compound & symmetry & system & method & remark & result & measured \\
\hline
Cr$_{3}$N & P6$_{3}$22, hexagonal & - & HSEsol & - & density of states within about 0.2 eV of the Fermi level 0.625 states/eV per atom & - \\
osmium disilicide (OsSi$_{2}$) & P4/mmm, tetragonal & - & DFT (LDA) & - & energy of formation -0.3 eV/atom & OsSi2 (Cmce): formation enthalpy = -24.6 kcal/mol (298 K) \\
MgBeGe$_{2}$P$_{4}$ & I$\bar{4}$, tetragonal & +1% biaxial strain in the (110) plane & DFT-r2SCAN & - & calculated band gap 1.4 eV & - \\
ordered Ba$_{0.5}$Sr$_{0.5}$Sn$_{2}$As$_{2}$ & P2/m, monoclinic & - & rVV10 & - & lowest optical phonon at the zone centre (negative if imaginary) 54.31 cm⁻¹ & - \\
full-Heusler MnCo$_{2}$Ge & - & - & DFT-HSE06 & - & density of states within about 0.2 eV of the Fermi level 0.479 states/eV per atom; spin polarisation near the Fermi level -30.91 %; largest spin moment on one atom 3.660 μB & ordered moment = 3.25 μB (for Mn, XMCD) \\
Li3CrMo2O6 & C2/m & - & vdW-DF-cx & not the ground state; doubtful & energy of formation -2.2 eV/atom & - \\
LiHF & C2/m & - & DFT-r2SCAN & without LO-TO splitting & top optical phonon 4402 cm-1 & - \\
EuPd$_{2}$Pt$_{2}$Ag & Imm2, orthorhombic & - & MS-B86bl & - & calculated band gap 0.0 eV & - \\